Calculated properties

Q: What does DFT-r2SCAN give for the (02-1) surface of Mg8Hg3ZrS12 (P1)?
A: The surface energy is 0.5 J/m2.

Task: estimate the r2SCANh result for CaAlB₃O₇ (Cmme).
Answer: volume 8 Å³/atom
As measured, it has a volume of 8.51 Å³/atom (diffraction).

Q: What does r2SCAN+rVV10 give for YAlO3 (Pnma)?
A: The mean electron effective mass is 1.99 m_e.

Task: estimate the r2SCAN+rVV10 result for Ge₂SiSe₆ (C2/c).
Answer: shear modulus 15 GPa and Young's modulus 37 GPa

Q: What does DFT-r2SCAN give for a (111)-oriented surface of YAgSnSb (P4/nmm)?
A: The surface energy is 0.7 J/m2.

Task: estimate the HSEsol result for Ag8In8PTe7Se8 (C2).
Answer: density 5.93 g/cm³ and energy above competing phases 50 meV/atom

Q: What does DFT-r2SCAN give for Ag3Ge5P6 (I-43m)?
A: The electronic permittivity by r2SCAN is 15.92.

Task: estimate the rev-vdW-DF2 result for 3R-niobium disulphide (R3m).
Answer: density 4.51 g/cm³ and states at Fermi level 0.94 per eV per atom
As measured, it has a density of 4.4 g/cm³ (rhombohedral, 298 K).

Q: What does DFT-r2SCAN give for LaYMn4Si4 (P4/mmm)?
A: The bulk modulus is 89 GPa.

Q: What does r2SCAN, against HSE06's band edges give for the point defect As_Se in ordered Mg₀.₂₅Zn₀.₇₅Se (I4̄2m)?
A: The defect's donor level, below the conduction-band bottom is 2.53 eV, the defect's acceptor level, above the valence-band top is 0.96 eV and the defect's deepest level, from the nearer band edge is 0.96 eV.

Q: What does DFT-r2SCAN give for Sc2Ge2O7 (P-1)?
A: The bulk modulus is 158 GPa.

Task: estimate the DFT-r2SCAN result for Hf2SnO5 (Pmmn).
Answer: density 8.84 g/cm³ and cohesive energy 6.74 eV/atom

Task: estimate the DFT-r2SCAN result for a (112̄0)-oriented surface of Zn₃Al₂Te₆ (R3).
Answer: surface energy 0.4 J/m2

Task: estimate the DFT-r2SCAN result for Sr7Zn2S8 (R-3m) (no spin).
Answer: formation energy -2.0 eV/atom

Task: estimate the r2SCAN+rVV10 result for a (100)-oriented surface of KBaTa₂O₆ (Fm3̄m).
Answer: surface energy 1.4 J/m2

Task: estimate the the study of doping limits (r2SCAN+rVV10, against HSE06's band edges) result for pseudocubic cadmium indium selenide.
Answer: n-type doping limit below the conduction-band bottom -0.35 eV, p-type doping limit above the valence-band top 0.95 eV and lower doping limit -0.35 eV

Q: What does DFT-r2SCAN give for a (112̄2)-oriented surface of BaMnTeO₆ (P312) (on: cation)?
A: The adsorption energy of CO on a metal or metalloid ion is -0.48 eV.

Task: estimate the SCAN result for rhombohedral bismuth triselenide.
Answer: calculated least direct gap 0.58 eV
As measured, Bi2Se3 (R-3m) has a band gap of 0.27 eV (tetradymite, 298 K).

Task: estimate the DFT-r2SCAN result for Li4Sn3O8 (P4132).
Answer: volume 11 Å³/atom

Q: What does DFT-HSE06 give for YNbO4 (P2/c)?
A: The net magnetic moment is 0.0 μB/atom.

Q: What does r2SCAN+rVV10 give for Pt₂Sb₃Te (P3̄m1)?
A: The calculated band gap is 0.0 eV.

Q: What does r2SCAN+U+rVV10 give for a (0001)-oriented surface of chalcophanite (ZnMn₃O₇·3H₂O)?
A: The semilocal electron affinity is 3.74 eV and the semilocal ionisation energy is 6.05 eV.

Q: What does r2SCAN+rVV10 give for In₂GeI₈ (C2/m)?
A: The calculated band gap is 1.8 eV.

Task: estimate the DFT-r2SCAN result for a (101̄0)-oriented surface of potassium pentavanadate (P31m).
Answer: surface energy 0.6 J/m2

Task: estimate the r2SCANh result for Ba₈Pt₈WTe₇O₄₈ (P312).
Answer: formation energy -1.6 eV/atom

Q: What does DFT-r2SCAN give for Sr₃Au₄Al₄ (I4̄3m)?
A: The formation energy is -0.7 eV/atom.

Task: estimate the the study of a defect (r2SCAN, along one configuration coordinate) result for the point defect Mo_Cu in Cu₂ZnGeTeS₃ (Cm).
Answer: width of the defect's emission band at half its height, at 300 K 0.28 eV and defect's Huang-Rhys factor 11.8

Q: What does DFT-HSE06 give for BaSr₂I₆ (C2/c)?
A: The calculated least direct gap is 4.98 eV and the calculated band gap with spin-orbit coupling is 4.71 eV.

Q: What does DFT-r2SCAN give for La3IrSi2 (Pnma)?
A: The mean energy of a set of vacancies is 1.85 eV.

Task: estimate the RPBE result for bcc tantalum metal (compare: structure).
Answer: band gap in RPBE 0.00 eV
In experiments on it, the band gap is 0 eV (a metal, no gap).

Q: What does r2SCAN+rVV10 give for Rb₂Zn₃SiAs₄ (C222)?
A: The bulk modulus is 36 GPa.

Q: What does DFT-r2SCAN give for Fe₅Ni₃ (Cmmm)?
A: The shear modulus is 76 GPa and the Young's modulus is 201 GPa.